formula; space group; system; observed; functional; result
FeSrSi2O6; I4/m, #87; -; -; r2SCAN+U; volume per atom 13.7 Å^3/atom
V4SeS8I4; P4/nmm, #129; -; -; r2SCAN+rVV10; volume per atom 28.4 Å^3/atom
Bi2AlCrO6; Pc; -; -; r2SCAN+U; "density 8.51 g/cm^3; energy relative to the most stable decomposition products 40 meV/atom"
magnesium chromate (MgCrO4); F-43m, #216; non-spin-polarized; MgCrO4 (Cmcm): volume 11.78 Å³/atom (diffraction); PBE; volume per atom 24.0 Å^3/atom